Calculated properties

Bi8Se3S (P3m1) was studied in GFN1-xTB (tight binding) (remark: doubtful: it relaxed to a cell whose proportions differ from the given one's by over 8%; without LO-TO splitting), where its maximum zone-center phonon frequency (no LO-TO splitting) equals 247 cm^-1.
B1-MoN (Fm-3m) was studied in GGA-PBEsol (remark: without LO-TO splitting), where its maximum zone-center phonon frequency (no LO-TO splitting) equals 194 cm^-1.
Sn$_{2}$BiNbO$_{6}$ (#25) was studied in rVV10 (remark: without LO-TO splitting), where its maximum zone-center phonon frequency (no LO-TO splitting) equals 820 cm^-1.
molybdenum diboride (#194) was studied in GGA-PBEsol (remark: without LO-TO splitting), where its maximum zone-center phonon frequency (no LO-TO splitting) equals 770 cm^-1.
Within GGA-PBE, Na$_{5}$CoSO$_{2}$ (#123) (remark: without LO-TO splitting) is found to have a maximum zone-center phonon frequency (no LO-TO splitting) of 730 cm^-1.
Within GGA-PBE, BaCaLaAsO$_{6}$ (#216) (remark: without LO-TO splitting) is found to have a maximum zone-center phonon frequency (no LO-TO splitting) of 733 cm^-1.
GeTiO$_{4}$ (#65) was studied in GGA-PBEsol (remark: without LO-TO splitting), where its maximum zone-center phonon frequency (no LO-TO splitting) equals 799 cm^-1.
rubidium cadmium trifluoride (#221) (ε$_{biax}$ = -1.5% in the (110) plane) was studied in GGA-PBE (remark: without LO-TO splitting), where its maximum zone-center phonon frequency (no LO-TO splitting) equals 422 cm^-1.
Within PET-OMat-S (machine-learned potential), In2Ga3TiSb6 (Pmm2) (remark: without LO-TO splitting) is found to have a maximum zone-center phonon frequency (no LO-TO splitting) of 243 cm^-1.
Within r²SCAN, a 2D sheet of tungsten telluride (remark: without LO-TO splitting) is found to have a maximum zone-center phonon frequency (no LO-TO splitting) of 246 cm^-1.
TiSiC2 (P3m1) was studied in LDA (remark: without LO-TO splitting), where its maximum zone-center phonon frequency (no LO-TO splitting) equals 731 cm^-1.
Within GGA-PBEsol, BaSrFeH$_{6}$ (#216) (remark: without LO-TO splitting) is found to have a maximum zone-center phonon frequency (no LO-TO splitting) of 1640 cm^-1.
Within MACE-MPA-0 (machine-learned potential), Ti$_{3}$W$_{3}$C$_{2}$N$_{4}$ (#156) (remark: without LO-TO splitting) is found to have a maximum zone-center phonon frequency (no LO-TO splitting) of 598 cm^-1.
Within r²SCAN, gallium antimonide (remark: without LO-TO splitting) is found to have a maximum zone-center phonon frequency (no LO-TO splitting) of 225 cm^-1. When it is measured, the highest zone-centre phonon is 226 cm⁻¹ (by Raman scattering, on a bulk sample).
molybdenum phosphide (#187) (ε$_{biax}$ = -3% in the (10-10) plane) was studied in PET-OMAD-S (machine-learned potential) (remark: without LO-TO splitting), where its maximum zone-center phonon frequency (no LO-TO splitting) equals 431 cm^-1. Measurements on unstrained MoP (P-6m2) find a highest zone-centre phonon of 409 cm⁻¹ (single crystal, Raman at room temperature).
Within GFN1-xTB (tight binding), Ga$_{2}$AlAs$_{3}$ (#44) (-0.8% [010] uniaxial strain) (remark: without LO-TO splitting) is found to have a maximum zone-center phonon frequency (no LO-TO splitting) of 328 cm^-1.